Experiment gives TiNi (phase not stated) a formation enthalpy of -67.8 kJ/mol. TiNi (nickel titanium) (space group P4/nmm) was studied in DFT (PBEsol), where its energy of formation equals -0.32 eV/atom.
When ZnO2 (Pa-3) is measured, the band gap is 4.5 eV (nanostructure, optical measurement). pyrite-type zinc peroxide (+1% biaxial strain in the (110) plane, other dimensions held) was studied in GW (G0W0 from HSE06) (remark: doubtful: the k-points may have missed a band edge, or a crossing of bands), where its theoretical band gap equals 5.54 eV.
Within PET-MAD-S 1.6 (machine-learned potential), Cd₂Si₂PSbAs₂ (space group C2) (+2% uniaxial strain along [010]) (remark: without LO-TO splitting) is found to have a top optical phonon of 440 cm-1.
Within DFT (PBEsol), Sr₂LaTaO₆ (space group C2/m) is found to have a bulk modulus of 133 GPa.